orthorhombic barium aluminum hydride (BaAlH5) in Pna21
functional: HSE06
calculated electronic band gap: 3.6 eV

hexagonal barium calcium indium oxide (BaCa2In6O12) in P-6
functional: an optimally tuned hybrid with spin-orbit coupling
calculated electronic band gap: 4.2 eV

In17Mo3AsO36 in P1
functional: HSE06
calculated electronic band gap: 2.4 eV

orthorhombic Hf(CN2)2 in Pbcn
functional: r²SCAN+rVV10
calculated electronic band gap: 3.3 eV

orthorhombic intermetallic Tm5ZrIr6 in Cmmm
functional: r2SCAN
remark: 4f levels left out
calculated electronic band gap: 0.0 eV

Ca3(BO3)2 in R-3c
functional: HSE06
calculated electronic band gap: 6.8 eV

monoclinic Zn2Si2SbAs3 in C2
functional: HSE06
calculated electronic band gap: 1.4 eV

Sr2MgCu2 in Immm
functional: r²SCAN+rVV10
calculated electronic band gap: 0.0 eV

zinc telluride (ZnTe)
functional: HSE06
calculated electronic band gap: 2.2 eV
experiment: band gap = 2.25 eV (sphalerite, at Γ)

Ca2Ti2O5Cl2 in I4/mmm
functional: HSE06
calculated electronic band gap: 3.7 eV

tetragonal rubidium indium telluride (RbInTe2) in I4/mcm
functional: HSE06
calculated electronic band gap: 1.8 eV

orthorhombic SrZrO3 in Pnma
functional: evGW0
calculated electronic band gap: 6.2 eV

Bi3SnS6 in Cmc21
functional: r²SCAN+rVV10
calculated electronic band gap: 0.0 eV

BiSeBr in Pnma
functional: r²SCAN+rVV10
calculated electronic band gap: 1.9 eV
experiment: optical gap = 1.54 eV (light polarised E perpendicular to c)

monoclinic Pb2Zn(BO3)2 in C2/m
functional: G0W0 with spin-orbit coupling
calculated electronic band gap: 4.1 eV

LuYO2(O2) in P3m1
functional: HSE06
calculated electronic band gap: 4.8 eV

rhombohedral cesium bismuth fluoride (CsBiF6) in R-3
functional: HSE06
calculated electronic band gap: 5.4 eV

orthorhombic Li2SiO3 in Cmc21
functional: HSE06
calculated electronic band gap: 7.2 eV

tetragonal lutetium platinum boride (LuPt3B) in P4mm
functional: r2SCAN
calculated electronic band gap: 0.0 eV

monoclinic sodium lead iodide (Na2Pb3I8) in C2/m
functional: r²SCAN+rVV10
calculated electronic band gap: 3.0 eV

Tl2SnSeS2 in C2/m
functional: G0W0 with spin-orbit coupling
calculated electronic band gap: 1.6 eV

scheelite ScVO4
functional: evGW0
calculated electronic band gap: 4.5 eV
experiment: ScVO4 (I41/amd): optical gap = 3.49 eV (77 K, lowest band of the luminescence excitation spectrum)

tetragonal Cu16Fe7PdSn8Se32 in I-42m
functional: HSE06
calculated electronic band gap: 0.3 eV

tetragonal zirconium tantalum silicide (Zr5TaSi4) in P4/m
functional: r²SCAN+rVV10
calculated electronic band gap: 0.0 eV